Q: What does r2SCAN give for gamma′-Ni3Al (Pm-3m) (-0.8% biaxial strain in the (001) plane)?
A: The magnetic moment is 0.22 μ_B/atom.
As measured, unstrained Ni3Al (L12, Pm-3m) has a saturation moment per atom of 0.0575 μB.

Task: estimate the LDA+U result for CuC₂N₂Se₂ (#2) (in the CuC₂N₂S₂ lattice).
Answer: magnetic moment 0.14 μ_B/atom

Q: What does TM give for AgCoPd₂As₂ (#115)?
A: The magnetic moment is 0.23 μ_B/atom.

Task: estimate the BEEF-vdW result for VZr₂S₆ (#162).
Answer: magnetic moment 0.11 μ_B/atom

Q: What does OFR2 give for VCu3 (Pm-3m) (on the lattice of VIr3)?
A: The magnetic moment is 0.80 μ_B/atom.

Task: estimate the PBEsol+SOC result for Rh2Au3 (I4/mmm).
Answer: magnetic moment 0.23 μ_B/atom

Task: estimate the PBEsol result for Mn₂Al₂SiGe (#74).
Answer: magnetic moment 0.53 μ_B/atom

Q: What does SOGGA give for ZrFeIrIn (F-43m) (on the lattice of TiFeIrIn)?
A: The magnetic moment is 0.00 μ_B/atom.

Q: What does OFR2 give for Pt5Ni (P4/mmm) (remark: doubtful)?
A: The magnetic moment is 0.23 μ_B/atom.

Task: estimate the r2SCAN result for MnIn2 (P4/mmm).
Answer: magnetic moment 1.14 μ_B/atom

Q: What does PBEsol give for Fe₆ZnSi (#123) (remark: doubtful: it relaxed to a cell whose proportions differ from the given one's by over 8%)?
A: The magnetic moment is 1.43 μ_B/atom.

Task: estimate the AM05 result for Mn3AuN (P-4m2).
Answer: magnetic moment 0.00 μ_B/atom

Task: estimate the HSEsol result for CrCuTe₄ (#10) (+3% (100) biaxial strain, out-of-plane dimension fixed).
Answer: magnetic moment 0.51 μ_B/atom

Task: estimate the HSE06 result for RbNiBiF6 (P3).
Answer: magnetic moment 0.22 μ_B/atom

Task: estimate the HSE06 result for ScRhNi₂ (#123) (in the ScRhPt₂ lattice).
Answer: magnetic moment 0.36 μ_B/atom

Q: What does optB86b-vdW+U give for GdTaO4 (P2/c)?
A: The magnetic moment is 1.17 μ_B/atom.
In the lab, GdTaO4 (C2/c) shows a saturation moment per atom of 1.147 μB (powder, saturating magnetisation at 2 K and 9 T).

Task: estimate the LDA result for TaMnIrNi (#47).
Answer: magnetic moment 0.51 μ_B/atom

Task: estimate the LDA result for Fe₂Ni₂Al (#166).
Answer: magnetic moment 1.08 μ_B/atom

Task: estimate the HSE06 result for K₂CrH₅ (#123) (remark: not the ground state).
Answer: magnetic moment 0.38 μ_B/atom

Task: estimate the OFR2 result for K₂TiRuF₆ (#225) (remark: doubtful).
Answer: magnetic moment 0.20 μ_B/atom

Q: What does HSE06 give for AgMnInS₃ (#1) ((001)-plane biaxial strain: +2%)?
A: The magnetic moment is 0.00 μ_B/atom.

Task: estimate the PBEsol result for CoPt8 (I4/mmm) (at 10 GPa) (remark: doubtful: two programs disagree under PBEsol).
Answer: magnetic moment 0.43 μ_B/atom

Task: estimate the HISS result for Sr2FeO3 (Immm).
Answer: magnetic moment 0.67 μ_B/atom

Q: What does MS0 give for LaMnNbO₆ (#149)?
A: The magnetic moment is 0.33 μ_B/atom.